Computed values

Within hybrid DFT (HSE06), MgScAlO4 (space group R3m) is found to have a calculated E_g^dir of 6.12 eV. Within r2SCAN+rVV10, alpha-HC(NH₂)₂SnI₃ (space group Amm2, No. 38) is found to have a calculated E_g^dir of 0.57 eV. Sr₂GeSe₄ (space group Ama2, No. 40) was studied in hybrid DFT (HSE06), where its calculated E_g^dir equals 2.70 eV. Measurements on it find a band gap of 2.0 eV (optical). LiMgGaAs2 (space group Fdd2) was studied in hybrid DFT (HSE06), where its calculated E_g^dir equals 1.78 eV. Within hybrid DFT (HSE06), Sn₂ZrO₆ (space group P4₂/mnm, No. 136) is found to have a calculated E_g^dir of 4.26 eV. VO₂F (space group P1, No. 1) was studied in hybrid DFT (HSE06), where its calculated E_g^dir equals 3.17 eV. GaP was studied in hybrid DFT (HSE06), where its calculated E_g^dir equals 2.80 eV. Measurements on GaP (F-43m) find a smallest direct gap of 2.9 eV. Within DFT (r2SCAN), Li₄PCl (space group I4₁/amd, No. 141) is found to have a calculated E_g^dir of 2.68 eV.